Computed values

Within r2SCAN, trigonal N6 Nb1 Ti4 Zr1 [P3m1, #156] is found to have a volume per atom of 10.1 A^3/atom.
Within r2SCAN, ScGaAlN3 [P3m1] (+0.75% biaxial strain in the (0001) plane) is found to have a ΔE vs. the undeformed cell of 1.890 meV atom⁻¹ and an average in-plane stress (σ_xx + σ_yy)/2 (tensile > 0) of 4.329 GPa.
rhombohedral Pb3 Se4 Sn2 Te1 [R3m, #160] ([0001]–[1-100] shear strain: +4.5%) was studied in r2SCAN, where its average nearest-neighbor distance equals 2.954 Å, its shortest Sn nearest-neighbour distance equals 2.882 Å and its largest Sn–ligand distance in the first coordination shell equals 3.279 Å.
TaW3 [Immm] (-1% biaxial strain in the (001) plane) was studied in PBEsol (remark: without LO-TO splitting), where its highest Γ-point phonon frequency equals 225 cm^-1.
hexagonal diamond silicon [P6_3/mmc, #194] (under uniaxial strain of +1% in the [0001] direction) was studied in LDA (remark: without LO-TO splitting), where its highest Γ-point phonon frequency equals 506 cm^-1. Measurements on unstrained Si (4-layer polytype, P63/mmc) find a highest zone-centre phonon of 516 cm⁻¹ (powder, Raman at room temperature).
Within r2SCAN, hexagonal Al3 Ca3 Cd2 Zn1 [P-62m, #189] is found to have a mean density of states in a window of roughly ±0.2 eV centred on E_F of 0.370 states/eV per atom.
Within HSE03, monoclinic Ag1 Au10 Zn1 [C2/m, #12] is found to have a mean density of states in a window of roughly ±0.4 eV centred on E_F of 0.245 states/eV per atom.
CaLaCeZn [I4/mmm] was studied in HSE06 (remark: doubtful: it relaxed to a cell whose proportions differ from the given one's by over 8%), where its theoretical band gap E_g equals 0.00 eV.
Within rVV10, trigonal S1 Se3 Ti1 W1 [P3m1, #156] (remark: without LO-TO splitting) is found to have a highest Γ-point phonon frequency of 361 cm^-1.
cubic Al1 Co1 Hf1 Ru1 [F-43m, #216] was studied in LAK, where its theoretical lowest direct bandgap equals 0.209 eV.
tetragonal In3 Ru1 [P4_2/mnm, #136] (under uniaxial strain of +0.8% in the [110] direction) was studied in PBEsol, where its volume per atom equals 22.1 A^3/atom.
tetragonal Al1 Zr2 [I4/mcm, #140] (+4.5% [100] uniaxial strain, lateral dimensions fixed) was studied in rSCAN, where its mean density of states in a window of roughly ±0.2 eV centred on E_F equals 1.146 states/eV per atom.
rhombohedral Co1 Ir3 Sb4 Te4 [R3, #146] ((0001) plane strained biaxially by +1.2%) was studied in SCAN+rVV10, where its theoretical lowest direct bandgap equals 0.902 eV.
rhombohedral Ag2 Br6 Ge1 Sn1 [R3, #146] (under uniaxial strain of -3% in the [0001] direction) was studied in PBEsol (remark: without LO-TO splitting), where its highest Γ-point phonon frequency equals 166 cm^-1.
Ga2PSb [R3m] (+2.4% biaxial strain in the (0001) plane) was studied in PBEsol, where its volume per atom equals 25.1 A^3/atom.
Within r2SCAN, tetragonal Pt1 Ru1 W1 [P4/nmm, #129] is found to have a density ρ of 17.85 g/cc, an average nearest-neighbor distance of 2.663 Å, an a of 2.717 Å, a c lattice constant of 12.10 Å and a mean bond length between the Ru site and its 12 nearest neighbours of 2.713 Å.
In2S2Te [Cc] was studied in r2SCAN, where its total (electronic + ionic) dielectric constant equals 11.8.
triclinic Be2 O3 S3 Sc1 W1 [P1, #1] was studied in r2SCAN (remark: doubtful: a missing or small moment may come from starting with too little spin, or none), where its theoretical band gap E_g equals 0.00 eV.
Within HSE06, monoclinic Cd3 Cl1 I2 Sb1 [Pm, #6] is found to have a volume per atom of 39.4 A^3/atom.
Within r2SCAN, tetragonal Ba1 In3 Mg1 [I-4m2, #119] ((001) plane strained biaxially by +0.5%) is found to have an a of 4.863 Å, a c lattice constant of 12.57 Å, a density ρ of 5.656 g/cc, an average nearest-neighbor distance of 3.082 Å, a shortest Ba nearest-neighbour distance of 3.726 Å and a largest Ba–ligand distance in the first coordination shell of 3.973 Å.
Within r2SCAN, hexagonal Ag5 Sn1 [P-62m, #189] is found to have a mean density of states in a window of roughly ±0.2 eV centred on E_F of 0.310 states/eV per atom.
cubic sodium hexafluorotantalate [Fm-3m, #225] was studied in PBEsol, where its enthalpy of formation equals -3.23 eV/atom.
monoclinic Al1 As3 Ga1 In1 [Cm, #8] was studied in PET-OMAD-S+D3(BJ) (machine-learned potential), where its bulk modulus equals 66 GPa.
Within r2SCAN, tetragonal sodium hexachlorozirconate [I4/m, #87] is found to have a volume per atom of 27.5 A^3/atom.
Within PBEsol, tetragonal Al2 Mo1 Pt1 [P4/mmm, #123] (remark: doubtful: differences from other cells or methods may come from unequal k-meshes, smearings or other settings; without LO-TO splitting) is found to have a highest Γ-point phonon frequency of 364 cm^-1.
Within MACE-MPA-0 (machine-learned potential), monoclinic Cu1 Ta5 [P2/m, #10] is found to have a volume per atom of 17.2 A^3/atom.
rhombohedral In1 Zn2 [R-3m, #166] was studied in MACE-MPA-0 (machine-learned potential), where its volume per atom equals 21.7 A^3/atom.
tetragonal Cl5 Cs4 Tl1 [I4, #79] (under uniaxial strain of -2.4% in the [100] direction) was studied in LDA, where its volume per atom equals 36.5 A^3/atom.
orthorhombic Al6 Cu1 Ni5 [Immm, #71] was studied in PBEsol, where its bulk modulus equals 140 GPa.
Within r2SCAN, trigonal Ge1 Te2 Y3 [P-3m1, #164] is found to have a mean density of states in a window of roughly ±0.2 eV centred on E_F of 0.331 states/eV per atom, an intraband plasma frequency ω_p (isotropic average) of 3.821 eV, an unscreened plasma energy in the basal plane of 3.857 eV, a c-axis Drude plasma frequency of 3.748 eV, a direction-averaged resistivity scaling figure of merit (ρ_0λ) of 24.03 10⁻¹⁶ Ω m² and a ρλ figure of merit for basal-plane transport of 23.63 10⁻¹⁶ Ω m².
Within PET-OMat-S (machine-learned potential), tetragonal Cd1 Na1 Rb1 Se2 [I-4m2, #119] (remark: without LO-TO splitting) is found to have a highest Γ-point phonon frequency of 229 cm^-1.
hexagonal Cd1 O3 Zn2 [P6_3mc, #186] (at the lattice parameters of MgZn2O3) was studied in HSE06, where its theoretical lowest direct bandgap equals 1.701 eV.